First-principles data

Task: estimate the r2SCAN meta-GGA result for InGa2F9 (P321, #150).
Answer: calculated bandgap 5.40 eV

Task: estimate the r2SCAN meta-GGA result for Y2PtAuGa4 (Amm2, #38).
Answer: calculated bandgap 0.00 eV

Task: estimate the HSE06 hybrid DFT result for K4Pa3Si4O17 (C2/m, #12).
Answer: calculated bandgap 0.85 eV

Task: estimate the HSE06 hybrid DFT result for FeC6O4Cl2·3H2O (C2/c, #15).
Answer: calculated bandgap 1.17 eV

Q: What does r2SCAN meta-GGA give for ZrTa2B6 (P6/mmm)?
A: The calculated bandgap is 0.00 eV.

Task: estimate the HSE06 hybrid DFT result for skutterudite Co2Ge3Te3 (R-3, #148).
Answer: calculated bandgap 1.10 eV
When it is measured, the band gap is 0.77 eV (n-type).

Task: estimate the HSE06 hybrid DFT result for Pb2NiTeO6 (Fm-3m, #225).
Answer: calculated bandgap 3.49 eV

Task: estimate the HSE06 hybrid DFT result for Rb4SrMn3F12 (Im-3m, #229).
Answer: calculated bandgap 4.98 eV

Task: estimate the r²SCAN+rVV10 result for Ca2GaBr (P21/m, #11).
Answer: calculated bandgap 0.00 eV

Q: What does HSE06 hybrid DFT give for Sc6PS4 (Cmcm, #63)?
A: The calculated bandgap is 0.00 eV.

Task: estimate the HSE06 hybrid DFT result for CuCoO3 (R-3).
Answer: calculated bandgap 2.13 eV

Q: What does r2SCAN meta-GGA give for ZrSb(PO4)3 (R3c, #161)?
A: The calculated bandgap is 3.27 eV.

Task: estimate the GW (G0W0@r²SCAN) result for 8H-zinc sulfide.
Answer: calculated bandgap 3.70 eV
As measured, it has a band gap of 3.83 eV (8H).

Q: What does HSE06 hybrid DFT give for CoAuS2 (R-3m, #166)?
A: The calculated bandgap is 1.29 eV.

Task: estimate the HSE06 hybrid DFT result for Ra2(NO3)(OH)3 (P-62m, #189).
Answer: calculated bandgap 4.32 eV

Q: What does HSE06 hybrid DFT give for NiV2Te2O10 (P-1)?
A: The calculated bandgap is 3.02 eV.

Task: estimate the HSE06 hybrid DFT result for NbCoGe (F-43m).
Answer: calculated bandgap 1.65 eV

Q: What does HSE06 hybrid DFT give for Zn3InGaO6 (R3m, #160)?
A: The calculated bandgap is 2.80 eV.
In experiments on Zn3InGaO6 (amorphous), the optical gap is 2.95 eV (298 K, nominal target composition, film Zn content differs, Tauc plot).

Q: What does r²SCAN+rVV10 give for Y3Au3Bi4 (I-43d, #220)?
A: The calculated bandgap is 0.58 eV.

Task: estimate the GW (G0W0@r²SCAN) result for Ba2La2ZnW2O12 (R-3).
Answer: calculated bandgap 5.21 eV
Experiment gives Ba2La2ZnW2O12 (R-3) a band gap of 3.75 eV (powder, diffuse reflectance).

Q: What does HSE06 hybrid DFT give for C26H24Cl6N2O2Pt (P-1, #2)?
A: The calculated bandgap is 2.83 eV.

Task: estimate the r2SCAN meta-GGA result for ThFe2Ge2 (I4/mmm, #139).
Answer: calculated bandgap 0.00 eV

Task: estimate the HSE06 hybrid DFT result for NaLaUS4 (Imma, #74).
Answer: calculated bandgap 2.36 eV

Task: estimate the HSE06 hybrid DFT result for NbNiIn (F-43m, #216).
Answer: calculated bandgap 0.10 eV